Simulation summary

PBE+D3(BJ) predicts that AuGaF4 (space group Cmmm) (remark: doubtful: the gap is so narrow that the bands may be inverted) has a hole mass (harmonic mean over directions) of 1.987 m_e.

PET-OMAD-S (machine-learned potential) predicts that potassium triselenide (space group Pnma, No. 62) has a volume of 29.0 Å³/atom. Experimentally, K2Se3 (Cmc21) has a volume of 30.89 Å³/atom (diffraction).

DFT (PBE) predicts that InFeO$_{3}$ (space group R32, No. 155) (-1.5% uniaxial strain along [0001]) has a mean transverse strain of 0.395 %.

SCAN predicts that PbSi3C2Ge2 (space group P3m1) has a density of states within about 0.2 eV of the Fermi level of 0.162 states/eV per atom.

DFT (PBE) predicts that wurtzite zinc sulfide has an elastic constant C33 of 136.4 GPa, an elastic constant C44 of 27.65 GPa, a Poisson's ratio (Hill average) of 0.298, a longitudinal speed of sound in a polycrystal of 5.322 km/s, a transverse speed of sound in a polycrystal of 2.855 km/s and an elastic Debye temperature of 348.7 K. In the lab, it shows a C33 of 138 GPa (single crystal, ultrasonic), a C44 of 29 GPa (single crystal, ultrasonic) and a Poisson's ratio of 0.31 (single crystal). In the lab, ZnS (cubic, F-43m) shows a Debye temperature of 315 K (300 K). In the lab, ZnS (sphalerite, F-43m) shows a longitudinal speed of sound of 5.31 km/s (mean value for mineral) and a transverse speed of sound of 2.56 km/s (mean value for mineral).

DFT (PBEsol) gives RePt$_{2}$Ni (space group P4/mmm, No. 123) (remark: doubtful) a mean Fermi velocity of 2.919 10⁵ m/s.

SevenNet-0 (machine-learned potential) predicts that ScTaNb2Mn2 (space group Imm2) has a volume of 16.7 Å³/atom.

DFT (PBE) gives In$_{5}$P$_{3}$As$_{2}$ (space group R3m, No. 160) (remark: doubtful) a shear modulus (Hill average) of 27.17 GPa, a Young's modulus (Hill average) of 69.87 GPa, an elastic constant C11 of 95.10 GPa, an elastic constant C12 of 38.56 GPa, an elastic constant C13 of 29.32 GPa and an elastic constant C33 of 105.1 GPa.

r2SCAN meta-GGA predicts that 4H-germanium (space group P6$_{3}$/mmc, No. 194) (+1% biaxial strain in the (0001) plane) (remark: without LO-TO splitting) has a highest zone-center phonon of 292 cm-1. Measurements on unstrained Ge (Fd-3m) find a highest zone-centre phonon of 301 cm⁻¹ (Raman spectroscopy).

r2SCAN meta-GGA gives CuIn2Al3O8 (space group Cm) a largest spin moment on one atom of 0.072 μB.

HSE06@PBE gives Sn$_{3}$GeO$_{4}$ (space group Cm, No. 8) (at 2 GPa) a computed smallest direct gap of 2.408 eV.

PBE+U predicts that K$_{2}$Bi$_{2}$Ni$_{2}$O$_{7}$ (space group P$\bar{3}$m1, No. 164) has a largest spin moment on one atom of 2.050 μB.

RPBE predicts that Cu$_{3}$NbSe$_{3}$S (space group R3m, No. 160) (-1% biaxial strain in the (11-20) plane) (remark: doubtful) has an electron effective mass of 1.09 m_e.

DFT (PBE) gives MgCdF4 (space group Cmmm) (-1.5% biaxial strain in the (010) plane) a volume of 13.3 Å³/atom.

PW91 predicts that Mg$_{2}$ScAsO$_{2}$ (space group I4/mmm, No. 139) (at 4 GPa) has a volume of 13.7 Å³/atom.

r2SCAN meta-GGA gives wurtzite gallium phosphide an elastic Debye temperature of 444.7 K. In experiments on GaP (zincblende, F-43m), the Debye temperature is 445 K.